Computed values

r2SCAN+D3(BJ) predicts that C10H4Cl2N4Te4 in P21/c, monoclinic has a hole mass (harmonic mean over directions) of 1.169 m_e.
r²SCAN predicts that Mg3Zn3Se5Te in P3m1, trigonal has a density of 4.297 g/cm³, a mean distance to the nearest neighbour of 2.508 Å, a lattice constant a of 4.160 Å, a lattice constant c of 20.41 Å and a mean distance from the Mg site to its 4 nearest neighbours of 2.575 Å.
PBEsol predicts that In2Al3As3Sb2 in Imm2, orthorhombic has a volume of 27.3 Å³/atom.
EAM (force field) gives the Ta-Co-Cu-Al compound Ta4CoCu3Al4 in Amm2, orthorhombic (at 15 GPa) a volume of 13.7 Å³/atom.
vdW-DF2 gives the Cd-Ag compound CdAg3 in P63/mmc, hexagonal a density of states within about 0.2 eV of the Fermi level of 0.288 states/eV per atom.
r²SCAN gives the Co-Ni compound Co5Ni3 in Cmmm, orthorhombic a volume of 10.6 Å³/atom.
TM gives the Sc-Ag-Ni-Ga compound ScAgNiGa in F-43m, cubic (remark: doubtful: it includes the strain energy of another functional's geometry) an energy relative to the P63mc structure of 27.37 meV/atom.
GFN1-xTB (tight binding) predicts that TiMo3SSe7 in Cm (at 4 GPa) has a density of states within about 0.4 eV of the Fermi level of 0.453 states/eV per atom.
PET-OMat-S (machine-learned potential) gives the Nb-Cr-Mn-Ir compound Nb2CrMn3Ir6 in C2/m, monoclinic a bulk modulus of 190 GPa.
PBEsol+DMFT gives the Co-Pd-Zn compound CoPd4Zn in P4/mmm, tetragonal a largest lasting moment of a d shell in the paramagnet of 1.885 μB and a largest instantaneous moment of a d shell of 1.986 μB.
r²SCAN gives YNiSb in F-43m (+1.6% biaxial strain in the (001) plane) a volume of 21.7 Å³/atom. Experimentally, unstrained YNiSb (F-43m) has a volume of 20.96 Å³/atom (diffraction).
LDA predicts that B1 CrC (-3% biaxial strain in the (001) plane) has a density of states within about 0.2 eV of the Fermi level of 0.974 states/eV per atom, a mean Fermi velocity of 3.311 10⁵ m/s and a largest spin moment on one atom of 0.001 μB.
HSE06 predicts that NaLaHf2O6 in R3 has a mean electron mass of 1.23 m_e.
MACE-MPA-0 (machine-learned potential) gives Pd2BiTe (palladium bismuth telluride) in P-6m2, hexagonal (+1.2% uniaxial strain along [1-100]) a volume of 22.8 Å³/atom.
r²SCAN predicts that Ba2TiGeO6 in P4/mmm, tetragonal has a mean electron mass of 0.39 m_e.
PBEsol gives the La-In-Bi compound LaInBi2 in P6/mmm, hexagonal a volume of 31.2 Å³/atom.